DFT results

According to HSE06+D3, C16H4F6P2Se2 [P-1] (at 6 GPa) has a computed band gap of 1.4 eV.
At the SCAN+rVV10 level, CrFe2Ni5 [I4/mmm] shows a computed band gap of 0.0 eV.
At the HSE12s+SOC level, Pt4AgPdPb2 [C2/m] (in the unit cell of Pt4AgPdGe2) shows a computed band gap of 0.0 eV.
At the HSE06 level, HgSnBi2 [I-42d] shows a computed band gap of 0.0 eV.
According to r2SCAN+D3(BJ), lutetium triiodide (LuI3) [P63/m] (+1.8% [0001]/[11-20] shear strain) has a computed band gap of 2.7 eV. In the lab, unstrained LuI3 (R-3) shows a band gap of 4.2 eV.
At the r²SCAN level, nickel disilicide (NiSi2) [Pnnm] shows a computed band gap of 0.0 eV.
At the r2SCAN+D3(BJ) level, phosphorus(V) iodide (PI5) [P4/nmm] shows a computed band gap of 0.0 eV.
At the r²SCAN level, PbMn2STe2 [Imm2] (remark: not the ground state) shows a computed band gap of 0.7 eV.
At the HSE06 level, MgCd6S7 [R3m] (under biaxial strain of -0.75% in the (0001) plane) shows a computed band gap of 2.3 eV.
At the PBEsol level, Tb3ZrAs4 [Cmmm] shows a computed band gap of 0.0 eV.
At the LAK level, ordered MgSnS0.5Te1.5 [P4mm] shows a computed band gap of 0.0 eV.
At the HSE06 level, ordered Ba3As1.5P0.5 [Cm] shows a computed band gap of 0.7 eV.
At the LDA level, BAl3AsSb3 [P3m1] shows a computed band gap of 0.0 eV.
According to rVV10, C14H10 [P21] (at 3 GPa) (remark: doubtful: the cell isn't fully relaxed) has a computed band gap of 2.5 eV.
According to HSE06, lead metastannate (PbSnO3) [R3c] has a computed band gap of 2.8 eV. When PbSnO3 (Fd-3m) is measured, the band gap is 2.8 eV (powder, UV-vis diffuse reflectance).
At the r²SCAN level, CaZnV2O7 [C2] shows a computed band gap of 3.1 eV.
According to LMBJ, C2H6IN [Pbca] has a computed band gap of 3.4 eV.
According to rSCAN, SnP2 [Pa-3] has a computed band gap of 0.0 eV.
According to HSE06@PBE, germanium(IV) oxide (GeO2) [I41/amd] has a computed band gap of 4.2 eV. As measured, GeO2 (rutile, P42/mnm) has a band gap of 4.68 eV.
According to HSE06, Cs2Hg2S3 [C2/m] has a computed band gap of 1.5 eV.
According to AM05, Cu4Al [I4/m] has a computed band gap of 0.0 eV.
At the TPSS level, SrCuSCl [P4/nmm] shows a computed band gap of 1.2 eV.
At the SOGGA level, CaPd4In2Sn [R-3m] shows a computed band gap of 0.0 eV.
At the HSE06 level, ordered CsMg0.5Cd0.5AgS2 [C222] (in the unit cell of Cs2MgZnAg2S4) shows a computed band gap of 3.2 eV.